First-principles data

Crystal & Symmetry & System & Theory & Remark & Result & measured \\
\hline
In$_{3}$PAsSb & Pmm2, #25 & neutral Sb antisite on the As site (site 1 of 2), 24-site supercell & r2SCAN0 & - & calculated width of the largest electronic gap close to E$_{F}$ 1.151 eV; calculated HOMO-LUMO energy gap ΔE$_{HL}$ 1.151 eV & - \\
ordered Mg$_{0.5}$Zn$_{0.5}$S$_{0.75}$Te$_{0.25}$ & P3m1, #156 & neutral Mg-site vacancy (next to 1 S and 3 Te), 32-site supercell & HSE06 & doubtful & calculated width of the largest electronic gap close to E$_{F}$ 0.913 eV; total spin moment per cell 0.500 μB; maximum site-projected spin moment 0.138 μB & - \\
Cu$_{2}$CdGeS$_{2}$Se$_{2}$ & C2, #5 & - & DD-r2SCANH+SOC & - & calculated width of the largest electronic gap close to E$_{F}$ 1.101 eV; calculated HOMO-LUMO energy gap ΔE$_{HL}$ 1.101 eV & - \\
Cd2SSe & P-1 & Br substituting for S (site 1 of 2), 1 in 9 & HSE06 & - & calculated width of the largest electronic gap close to E$_{F}$ 0.667 eV; calculated HOMO-LUMO energy gap ΔE$_{HL}$ 0.000 eV & - \\
BaOsF$_{6}$ & R$\bar{3}$m, #166 & substitutional La impurity at the Ba site, 1-in-4 replacement & r2SCAN+D3(BJ)-ATM & - & calculated width of the largest electronic gap close to E$_{F}$ 1.466 eV; calculated HOMO-LUMO energy gap ΔE$_{HL}$ 0.000 eV & - \\
Pb$_{7}$HgTe$_{8}$ & Pmmm, #47 & substitutional Se impurity at the Te site (site 1 of 5), 1-in-16 replacement & M06-SX & - & calculated width of the largest electronic gap close to E$_{F}$ 0.588 eV; calculated HOMO-LUMO energy gap ΔE$_{HL}$ 0.588 eV & - \\
Cs$_{2}$NiP$_{2}$S$_{6}$ & P2$_{1}$/c, #14 & neutral S antisite on the P site, 44-site supercell & HSE06 & - & calculated width of the largest electronic gap close to E$_{F}$ 1.803 eV; calculated HOMO-LUMO energy gap ΔE$_{HL}$ 1.803 eV; total spin moment per cell 7 μB; maximum site-projected spin moment 1.585 μB & - \\
Cu$_{2}$CdGeSe$_{3}$Te & Cm, #8 & substitutional S impurity at the Te site, 1-in-4 replacement & HISS & - & calculated width of the largest electronic gap close to E$_{F}$ 1.179 eV; calculated HOMO-LUMO energy gap ΔE$_{HL}$ 1.179 eV & - \\
Ba$_{2}$SrCl$_{6}$ & P$\bar{6}$2m, #189 & substitutional S impurity at the Cl site (12-fold site), 1-in-36 replacement & PBEsol & - & calculated width of the largest electronic gap close to E$_{F}$ 2.939 eV; calculated HOMO-LUMO energy gap ΔE$_{HL}$ 0.374 eV & - \\
K$_{4}$H$_{3}$Cl & Cmmm, #65 & neutral H-site vacancy (site 1 of 2), 48-site supercell & GW (G₀W₀@r2SCAN) & doubtful & calculated width of the largest electronic gap close to E$_{F}$ 2.872 eV & - \\
HgZn5S4Se2 & P1 & Mg substituting for Zn (site 1 of 5), 1 in 10 & HSE03 & - & calculated width of the largest electronic gap close to E$_{F}$ 1.877 eV; calculated HOMO-LUMO energy gap ΔE$_{HL}$ 1.877 eV & - \\
silver arsenate (Ag$_{3}$AsO$_{4}$) & R3c, #161 & substitutional S impurity at the O site (1-fold site), 1-in-16 replacement & HSE06 & - & calculated width of the largest electronic gap close to E$_{F}$ 1.591 eV; calculated HOMO-LUMO energy gap ΔE$_{HL}$ 1.591 eV & undoped Ag3AsO4 (P-43n): band gap = 1.6 eV (powder) \\
Ca$_{2}$Ni$_{2}$OF$_{11}$ & P1, #1 & long dopant–dopant distance & HSE06 & - & calculated width of the largest electronic gap close to E$_{F}$ 3.119 eV; calculated HOMO-LUMO energy gap ΔE$_{HL}$ 3.119 eV; total spin moment per cell 2 μB; maximum site-projected spin moment 0.934 μB; pair interaction energy (negative = attractive) 0.002 eV & - \\
NaInSeTe & Cc, #9 & - & HSE06 & - & calculated width of the largest electronic gap close to E$_{F}$ 2.264 eV; calculated HOMO-LUMO energy gap ΔE$_{HL}$ 2.264 eV & - \\
BaSr$_{2}$MgSi$_{2}$O$_{8}$ & P$\bar{3}$m1, #164 & substitutional Ga impurity at the Si site, 1-in-6 replacement & r2SCAN & - & calculated width of the largest electronic gap close to E$_{F}$ 5.509 eV; calculated HOMO-LUMO energy gap ΔE$_{HL}$ 0.000 eV & - \\
Be$_{2}$PN$_{3}$ & Cmc2$_{1}$, #36 & substitutional As impurity at the P site, 1-in-6 replacement & HSE03 & - & calculated width of the largest electronic gap close to E$_{F}$ 5.838 eV; calculated HOMO-LUMO energy gap ΔE$_{HL}$ 5.838 eV & - \\
YC3O6H3 & R3m & neutral C vacancy, 26-atom cell & GW (G₀W₀@HSE06) & - & calculated width of the largest electronic gap close to E$_{F}$ 4.533 eV; calculated HOMO-LUMO energy gap ΔE$_{HL}$ 4.533 eV & - \\
ordered Ga$_{0.2}$Al$_{0.8}$P$_{0.4}$As$_{0.6}$ & I$\bar{4}$m2, #119 & neutral As-site vacancy (site 2 of 2), 50-site supercell & HSE06 & - & calculated width of the largest electronic gap close to E$_{F}$ 0.685 eV; calculated HOMO-LUMO energy gap ΔE$_{HL}$ 0.613 eV; total spin moment per cell 1 μB; maximum site-projected spin moment 0.066 μB & - \\
ordered Mg$_{0.125}$Zn$_{0.875}$Se$_{0.25}$Te$_{0.75}$ & P1, #1 & neutral Se antisite on the Te site (site 5 of 6), 32-site supercell & HSE06 & - & calculated width of the largest electronic gap close to E$_{F}$ 2.017 eV; calculated HOMO-LUMO energy gap ΔE$_{HL}$ 2.017 eV & - \\
BaPbTi$_{2}$O$_{6}$ & Amm2, #38 & - & r2SCANh & - & calculated width of the largest electronic gap close to E$_{F}$ 2.921 eV; calculated HOMO-LUMO energy gap ΔE$_{HL}$ 2.921 eV & - \\
Ga5Al3P8 & Cm & S substituting for P (site 4 of 8), 1 in 16 & LDA & - & calculated width of the largest electronic gap close to E$_{F}$ 1.072 eV; calculated HOMO-LUMO energy gap ΔE$_{HL}$ 0.000 eV & - \\
CaPbSn$_{2}$O$_{6}$ & Amm2, #38 & - & HSE06 & - & calculated width of the largest electronic gap close to E$_{F}$ 3.208 eV; calculated HOMO-LUMO energy gap ΔE$_{HL}$ 3.208 eV & - \\
ordered Mg$_{0.5}$Cd$_{0.5}$S$_{0.5}$Se$_{0.5}$ & P3m1, #156 & substitutional Sb impurity at the S site (site 3 of 3), 1-in-9 replacement & HSE06 & - & calculated width of the largest electronic gap close to E$_{F}$ 0.809 eV; calculated HOMO-LUMO energy gap ΔE$_{HL}$ 0.809 eV; total spin moment per cell 1 μB; maximum site-projected spin moment 0.329 μB & - \\
CsNa$_{2}$H$_{3}$ & Immm, #71 & - & HSE06 & - & calculated width of the largest electronic gap close to E$_{F}$ 3.896 eV; calculated HOMO-LUMO energy gap ΔE$_{HL}$ 3.896 eV & - \\
iron vanadate (FeVO$_{4}$) & Pnc2, #30 & substitutional Ti impurity at the Fe site, 1-in-4 replacement & HSE06 & not the ground state & calculated width of the largest electronic gap close to E$_{F}$ 1.746 eV; calculated HOMO-LUMO energy gap ΔE$_{HL}$ 0.190 eV; total spin moment per cell 14 μB; maximum site-projected spin moment 4.198 μB & undoped FeVO4 (phase I, P-1): band gap = 2.1 eV \\
α-PbO & P4/nmm & Mo substituting for Pb, 1 in 16 & LC-ωPBE & doubtful & calculated width of the largest electronic gap close to E$_{F}$ 4.232 eV & undoped PbO (α-PbO litharge, tetragonal, P4/nmm): band gap = 1.92 eV \\
Sr$_{2}$MgPoO$_{6}$ & C2/m, #12 & substitutional Te impurity at the Po site, 1-in-4 replacement & HSE06 & doubtful: the cell isn't fully relaxed & calculated width of the largest electronic gap close to E$_{F}$ 3.076 eV; calculated HOMO-LUMO energy gap ΔE$_{HL}$ 3.076 eV & - \\
β-zinc pyrovanadate & C2/m, #12 & substitutional Co impurity at the vanadium site, 25% Co substitution & HSE06 & - & calculated width of the largest electronic gap close to E$_{F}$ 2.444 eV; calculated HOMO-LUMO energy gap ΔE$_{HL}$ 2.444 eV & - \\
chalcopyrite CuBS$_{2}$ & - & substitutional Se impurity at the Cu site, 1-in-8 replacement & HSE06 & - & calculated width of the largest electronic gap close to E$_{F}$ 1.074 eV; calculated HOMO-LUMO energy gap ΔE$_{HL}$ 0.798 eV; total spin moment per cell 1 μB; maximum site-projected spin moment 0.378 μB & undoped CuBS2 (I-42d): band gap = 3.61 eV (powder, UV-Vis diffuse reflectance) \\
ordered Hg$_{0.125}$Zn$_{0.875}$S$_{0.875}$Te$_{0.125}$ & Pm, #6 & - & HSE06 & - & calculated width of the largest electronic gap close to E$_{F}$ 1.511 eV; calculated HOMO-LUMO energy gap ΔE$_{HL}$ 1.511 eV & - \\
beta-B$_{3}$Si & - & substitutional Se impurity at the Si site (site 1 of 2), 1-in-16 replacement & GW (G₀W₀@HSE06) & - & calculated width of the largest electronic gap close to E$_{F}$ 1.987 eV; calculated HOMO-LUMO energy gap ΔE$_{HL}$ 1.987 eV & undoped B3Si (Imma): band gap = 2.0 eV (diffuse reflectance) \\
SrTl$_{2}$O$_{2}$ & R$\bar{3}$m, #166 & substitutional In impurity at the Tl site, 1-in-14 replacement & SCAN0 & - & calculated width of the largest electronic gap close to E$_{F}$ 2.571 eV; calculated HOMO-LUMO energy gap ΔE$_{HL}$ 2.571 eV & - \\